{"formula": "La2MgAl2", "sg": "Cmmm, #65", "xc": "r²SCAN", "volume [Å³/atom]": 28}
{"formula": "SrMgAg2", "sg": "R-3m, #166", "xc": "r²SCAN", "volume [Å³/atom]": 26}
{"formula": "ZnVF6", "sg": "C2/m, #12", "xc": "r2SCAN+U", "volume [Å³/atom]": 13}
{"formula": "Sc6GaTe5", "sg": "C2/m, #12", "xc": "r2SCAN+rVV10", "volume [Å³/atom]": 25}
{"formula": "Ti2Ir2BiSb", "sg": "Pm, #6", "xc": "r²SCAN", "volume [Å³/atom]": 20}
{"formula": "IrPtP", "sg": "F-43m", "xc": "r²SCAN", "volume [Å³/atom]": 15}
{"formula": "C14H21BrO3", "sg": "P2_1, #4", "xc": "r2SCAN+rVV10", "volume [Å³/atom]": 8}
{"formula": "Pu2Cl2F3", "sg": "C2/m, #12", "xc": "r2SCAN+U", "volume [Å³/atom]": 19}
{"formula": "KLiIBr", "sg": "P3m1", "xc": "r2SCAN+rVV10", "volume [Å³/atom]": 35}
{"formula": "BaCuPo2O7", "sg": "Ama2", "xc": "r²SCAN", "volume [Å³/atom]": 15}
{"formula": "Li2ZrSn3S6", "sg": "C2/m", "xc": "r²SCAN", "volume [Å³/atom]": 22}
{"formula": "Li2BaSbH", "sg": "Cmcm", "xc": "r²SCAN", "volume [Å³/atom]": 22}
{"formula": "Fe6Zn2CN", "sg": "C2/m, #12", "xc": "r²SCAN", "volume [Å³/atom]": 11}
{"formula": "Ba3Sb2O", "sg": "Cmcm, #63", "xc": "r2SCAN+rVV10", "volume [Å³/atom]": 34, "measured": "Ba3Sb2O (Pbam): volume = 33.35 Å³/atom (293 K, diffraction)"}
{"formula": "BaZnIn2Ge", "sg": "Imm2, #44", "xc": "r²SCAN", "volume [Å³/atom]": 26}
{"formula": "La3Y2Sc", "sg": "Cmmm, #65", "xc": "r²SCAN", "volume [Å³/atom]": 34}
{"formula": "Hf2MnFe", "sg": "P4/mmm, #123", "xc": "r²SCAN", "volume [Å³/atom]": 17}
{"formula": "CaLaMgAg", "sg": "P4mm", "xc": "r²SCAN", "volume [Å³/atom]": 29}
{"formula": "SrPd2Zn5", "sg": "Immm", "xc": "r²SCAN", "volume [Å³/atom]": 18}
{"formula": "Sr2CoReO6", "sg": "P2_1/c, #14", "xc": "r2SCAN+U", "volume [Å³/atom]": 12, "measured": "Sr2CoReO6 (I4/m): volume = 12.30 Å³/atom (diffraction)"}
{"formula": "Sc2MgIn", "sg": "Cmcm, #63", "xc": "r²SCAN", "volume [Å³/atom]": 22}
{"formula": "TiOF2", "sg": "C2221", "xc": "r2SCAN+rVV10", "volume [Å³/atom]": 12}
{"formula": "Mn2GaC", "sg": "R-3m, #166", "xc": "r²SCAN", "volume [Å³/atom]": 11}
{"formula": "La6AsSe3S2", "sg": "C2/m, #12", "xc": "r2SCAN+rVV10", "volume [Å³/atom]": 27}